We ran PET-OMat-S (machine-learned potential) on cubic SrF2 (space group Fm-3m) (+1% biaxial strain in the (110) plane) and found that its V/N is 17 Å^3/atom. In experiments on unstrained SrF2 (Fm-3m), the volume is 15.54 Å³/atom (diffraction). We ran CHGNet 0.3.0 (machine-learned potential) on a sheet of Sb4Se3Te3 (+1.5% biaxial strain in its plane) and found that its ΔE vs. the undeformed cell is 1.472 meV per atom and its mean in-plane 2D stress (positive = tensile) is 0.221 N/m. We ran SevenNet-l3i5 (machine-learned potential) on ordered Ga₁.₅Al₀.₅O₃ (space group No. 146) (+3.6% uniaxial strain parallel to [11-20]) and found that its ΔE vs. the undeformed cell is 10.48 meV per atom and its uniaxial tensile stress (negative in compression) is 9.582 GPa. When Pb₅S₂Se₂Te (space group No. 119) is calculated with HSE03, the calculated minimum vertical band gap is 0.765 eV. We ran r²SCANh on HgBe4SSe4 (space group Imm2) and found that its calculated VBM–CBM gap is 2.6 eV. When ordered W₀.₂₅Mo₀.₇₅ (space group No. 12) is calculated with GGA-PBEsol, the density of electronic states g(E) within roughly 0.2 eV on either side of the Fermi level is 0.559 states/eV per atom. When Al3GaP4 (space group P-43m) is calculated with SCAN, the calculated minimum vertical band gap is 1.933 eV. We ran GGA-PBE on NiCu₄Al₇ (space group No. 47) and found that its V/N is 16 Å^3/atom. We ran SevenNet-l3i5 (machine-learned potential) on rhombohedral Hg and found that its V/N is 32 Å^3/atom. Measurements on it find a volume of 23.35 Å³/atom (diffraction). We ran GGA-PBE on AgCuGeSe₃ (space group No. 8) and found that its ΔHf is -0.2 eV per atom. When ZrMoO₅ (space group No. 107) (pressure: 8 GPa) is calculated with rev-vdW-DF2, the calculated VBM–CBM gap is 1.0 eV. We ran PET-OMat-S (machine-learned potential) on ordered Mo₀.₅W₀.₅O₃ (space group No. 38) (under biaxial strain of -1.6% in the (001) plane) and found that its ΔE vs. the undeformed cell is 7.092 meV per atom and its half-trace of the in-plane stress tensor (compression negative) is -4.919 GPa. We ran GFN1-xTB (tight binding) on GaAl₆P₇ (space group No. 160) and found that its V/N is 22 Å^3/atom. We ran WC on RbLaAu₄O₈ (space group No. 82) ((001) plane strained biaxially by -3.6%, remaining dimensions unchanged) and found that its calculated minimum vertical band gap is 1.625 eV. When ScVSi₂ (space group No. 51) (pressure: 5 GPa) is calculated with PW91, the density of electronic states g(E) within roughly 0.2 eV on either side of the Fermi level is 0.878 states/eV per atom. When Zn3InAlO6 (space group R3m) (-2% biaxial strain in the (0001) plane) is calculated with LDA, the V/N is 11 Å^3/atom. We ran GGA-PBEsol on SrHfO₃ (space group No. 99) (remark: without LO-TO splitting) and found that its highest-frequency Γ mode without LO–TO splitting is 594 cm-1. When a free-standing 2D crystal of W₃Se₅S (biaxial in-plane strain ε = +1%) is calculated with revPBE, the ΔE vs. the undeformed cell is 2.573 meV per atom and the mean in-plane 2D stress (positive = tensile) is 1.380 N/m. When NaInRe₂O₈ (space group No. 82) is calculated with HSE, the calculated VBM–CBM gap is 2.3 eV. We ran revTPSS on GaInAsSb (space group R3m) (+4.5% uniaxial strain along [0001]) and found that its ΔE vs. the undeformed cell is 15.29 meV per atom and its uniaxial tensile stress (negative in compression) is 3.882 GPa. When BaEuSi₄ (space group No. 164) is calculated with GGA-PBE, the density of electronic states g(E) within roughly 0.2 eV on either side of the Fermi level is 0.536 states/eV per atom, the near-EF spin polarization is 38.44 %, the GH is 37.27 GPa, the Young's modulus (Voigt–Reuss–Hill average) is 91.64 GPa, the C11 is 125.1 GPa and the C12 is 47.06 GPa. We ran PET-OMAD-S (machine-learned potential) on ordered HgS₀.₂Se₀.₈ (space group No. 119) and found that its V/N is 28 Å^3/atom. When ordered AlP₀.₅As₀.₅ (space group No. 160) (+1.5% uniaxial strain parallel to [0001]) is calculated with LDA, the hole conductivity effective mass (directional harmonic mean) is 0.279 m_e, the ΔE vs. the undeformed cell is 2.118 meV per atom and the uniaxial tensile stress (negative in compression) is 2.144 GPa. When HfSn₃O₈ (space group No. 21) (under biaxial strain of -2.25% in the (001) plane) is calculated with r²SCAN, the lattice constant a is 5.510 angstrom, the lattice constant b is 10.15 angstrom, the lattice constant c is 5.786 angstrom, the crystallographic density Dx is 6.798 g/cc, the nearest-neighbor distance averaged over all atoms is 2.048 angstrom and the d_min(Hf–first shell) is 2.048 angstrom. We ran GGA-PBEsol on Ta2CSi (space group R-3m) and found that its ΔHf is -0.4 eV per atom. We ran PBE+D3(BJ) on WMoS4 (space group P-3m1) and found that its lattice constant a is 3.151 angstrom, its lattice constant c is 24.19 angstrom, its crystallographic density Dx is 6.516 g/cc, its nearest-neighbor distance averaged over all atoms is 2.403 angstrom, its d_min(W–first shell) is 2.407 angstrom and its d_max from W to its first coordination shell is 2.407 angstrom. We ran GGA-PBE on L21 Co₂MnGa (-1.5% uniaxial strain parallel to [110]) and found that its V/N is 12 Å^3/atom. When Au₃Cu₅Sb₈ (space group No. 164) ((0001) plane strained biaxially by +2%, remaining dimensions unchanged) is calculated with r²SCAN, the density of electronic states g(E) within roughly 0.4 eV on either side of the Fermi level is 0.428 states/eV per atom, the ΔE vs. the undeformed cell is 9.977 meV per atom and the half-trace of the in-plane stress tensor (compression negative) is 3.783 GPa. We ran GGA-PBE on OsPAs (space group No. 31) (pressure: 6 GPa) (remark: doubtful) and found that its mean electronic dielectric constant ε∞ is 18.90 and its directionally averaged long-wavelength refractive index is 4.347. When Hg₂ZnS₂Se (space group No. 156) is calculated with r²SCANh+D4, the calculated minimum vertical band gap is 0.428 eV. When MgHg4S5 (space group I-4m2) is calculated with GGA-PBEsol, the V/N is 25 Å^3/atom. We ran rVV10 on AlB₃Sb₄ (space group No. 12) and found that its V/N is 21 Å^3/atom.